LiFeSi₂O₆ [C2/c] | r2SCAN+U | volume per atom 10.5 A^3/atom [measured: volume = 10.42 Å³/atom (298 K, diffraction)]
copper manganese tungsten oxide CuMnWO₆ [P4̄2₁m] | r²SCAN | formation energy from the elements -1.81 eV atom⁻¹
LiCoGeO₄ [Imma] | r2SCAN+U | density 5.16 g cm⁻³ | E_compound − E_competing phases -53 meV atom⁻¹
zinc beryllium sulfide ZnBe₄S₅ [R3m] | HSE06 | formation energy from the elements -1.11 eV atom⁻¹
Pd-In-Sn compound PdInSn [R3̄m], no spin | r²SCAN | shear modulus 26 GPa | Young's modulus E 72 GPa
potassium lanthanum europium fluoride KLaEuF₆ [P6̄] | r²SCAN | volume per atom 15.2 A^3/atom
MnNiGe [F-43m] | r²SCAN | total magnetic moment per atom 1.13 μB/atom
Sc-Rh-Pt compound Sc₂RhPt [Fm3̄m] | PBE | formation energy from the elements -1.10 eV atom⁻¹
RbAuTe [Cmcm] | PBE | calculated smallest direct gap 1.91 eV
cesium cobalt iron oxide Cs₄Co₂Fe₂O₉ [P3̄] | r2SCAN+rVV10 | maximum local magnetic moment 3.32 μ_B | spontaneous magnetization 0.00 T | energy advantage of parallel spin alignment over the best alternative arrangement -579 meV per magnetic atom
LiNbO3-type PbNiO₃ | r2SCAN+U fit to orders, Monte Carlo | Néel temperature TN from a fit to the energies of magnetic orderings 131 K
rubidium scandium fluoride RbSc₂F₇ [I4/mmm] | HSE06 | calculated energy gap 7.82 eV
V₄C₂N [P6₃/mmc] | r²SCAN | density 5.92 g cm⁻³ | cohesive energy 6.32 eV atom⁻¹ | total density of states (TDOS) at EF 0.32 per eV per atom
Fe2P-type BaI₂ | r2SCAN+rVV10 | volume per atom 41.4 A^3/atom [measured: BaI2 (Pnma): volume = 42.18 Å³/atom (diffraction)]
barium cadmium tungsten oxide Ba₂CdWO₆ [I4/m] | r²SCAN | density 7.58 g cm⁻³ | E_compound − E_competing phases -32 meV atom⁻¹ | cohesive energy 5.66 eV atom⁻¹
Au₂IBr [P4̄2₁m] | r2SCAN+rVV10 | density 8.46 g cm⁻³ | E_compound − E_competing phases 6 meV atom⁻¹ | cohesive energy 2.71 eV atom⁻¹